Computed values

crystal; space group; case; functional; volume [Å^3/atom]; experiment
tetragonal YGaN₂; #123; -; PW91; 12.9; -
cubic FeNi; #221; -; DFT (LDA); 10.6; FeNi (P4/mmm): volume = 11.49 Å³/atom (diffraction)
orthorhombic Ta₂TiMoO₈; #44; -; PET-OMat-S (machine-learned potential); 12.0; -
monoclinic AlB₅N₃Sb₃; #5; -; PET-OMat-S+D3(BJ) (machine-learned potential); 18.3; -
orthorhombic ordered NiGe₀.₅Si₀.₅; #25; +0.8% strain applied along the [100] axis; DFT (PBE); 12.6; -
Hf2S3Se; P3m1; -; PBE+D3(BJ); 22.5; -
monoclinic ordered Ge₀.₆₂₅Si₀.₃₇₅; #8; +3% (001) biaxial strain; PET-MAD-S 1.6 (machine-learned potential); 22.6; -
tetragonal MgTaNbO₆; #113; +3% (100) biaxial strain; SevenNet-l3i5+D3(BJ) (machine-learned potential); 11.9; -
trigonal Au₇Ag₃Sn₂Bi₃; #156; -; PET-OMAD-S (machine-learned potential); 22.3; -
trigonal TaSnSe₄; #164; -3% (0001) biaxial strain; PBE+D3(BJ); 22.3; -
rock-salt InN; #225; -; PET-OMAD-S (machine-learned potential); 12.6; InN (P63mc): volume = 15.39 Å³/atom (diffraction)
hexagonal WMoP₂Br₂; #187; -; vdW-DF-cx; 18.4; -